First-principles data

| Compound | Symmetry | Case | Theory | Remark | Result | measured |
|---|---|---|---|---|---|---|
| Na2C2O4 | P-1 | - | r2SCAN+rVV10 | - | net magnetization 0.00 Bohr magnetons per atom | - |
| LaThNiN | Cmcm, #63 | - | DFT (LDA) | - | net magnetization 0.00 Bohr magnetons per atom | - |
| KBaScMoO6 | F-43m, #216 | (311) face | DFT (r2SCAN) | may be polar | E_surf 1.19 J/m² | - |
| LiNbO2 | P63/mmc, #194 | gap: HSE06 | the Bethe-Salpeter equation (on r2SCAN's bands) | - | S1 exciton binding energy (BSE) 0.181 eV; first bright exciton energy above S1 0.000 meV; splitting between the lowest singlet and the first non-dark singlet 0.000 meV; total oscillator strength f_tot of the first bright exciton 1.98 per nm³; oscillator strength of the first bright exciton along its strongest polarization direction 3.0 per nm³; exciton singlet–triplet splitting 57.4 meV | - |
| Ga4Ti7O16 | R-3m, #166 | u: 4.6, double counting: fixed, kelvin: 600 | r2SCAN+DMFT at 600 K with U = 4.6 eV and a fixed double counting | - | magnetic-ion share of the DMFT DOS at the gap edge where that share is smaller (0 if gapless or if a wide band sets the gap) 0.00 % | - |
| NaCu3Hf2O6 | C2/m | - | optB86b-vdW | - | mean atomic volume 13.6 Å3/atom | - |
| Pb2Se3 | R-3m, #166 | - | r2SCAN+rVV10 | - | mean atomic volume 27.4 Å3/atom | - |
| VMoO5 | Pnma | - | DFT (r2SCAN) | - | mean atomic volume 13.3 Å3/atom | VMoO5 (P4/n): volume 13.30 Å³/atom (diffraction) |
| Pd3As | I-4 | - | hybrid DFT (HSE06) | - | formation energy per atom -0.50 eV/atom | - |
| TaNb2N3 | P-6m2, #187 | - | DFT-PBEsol | - | bulk modulus B 346 GPa | - |
| Sc2MgC | P63/mmc | dilute O solute | DFT (r2SCAN) | - | C-site substitutional solution enthalpy of O -6.35 eV; C-site substitutional solution enthalpy of O at solute saturation 0.47 eV; ΔV per O-for-C substitution -8.1 Å3 | - |
| HfNi10ZnAl8 | I4/m, #87 | - | DFT (r2SCAN) | - | bulk modulus B 173 GPa | - |
| Mn3WN4 | Pmn21, #31 | - | DFT (r2SCAN) | - | calculated bandgap energy 1.52 eV | - |
| Mg16TcSb7N24 | Pm, #6 | - | HSEsol | - | mean atomic volume 13.1 Å3/atom | - |
| Pt2Sn2GeTe2 | F-43m, #216 | - | r2SCAN+rVV10 | - | net magnetization 0.00 Bohr magnetons per atom | - |
| Y9RhTe8 | R-3 | - | r2SCAN+rVV10 | - | mean atomic volume 28.9 Å3/atom | - |